Calculated properties

Compound  Space group  System  Method  Remark  Result  experiment
Be1 H2  I-42d  under uniaxial strain of -1.2% in the [100] direction  RS-DDH  -  theoretical direct band gap 8.184 eV  -
Cd1 K2 O4 Zr1  I-4  -  PBEsol  -  electron effective mass m* 0.57 mₑ  -
Mg1 O2 Zn1  P3m1  -  PBEsol  -  theoretical direct band gap 1.727 eV  Mg1 O2 Zn1 (alloy, P63mc): band gap = 4.5 eV (film)
SrNiSi  P4/nmm  -  HSE06  without LO-TO splitting  highest-frequency Γ mode without LO–TO splitting 352 1/cm  -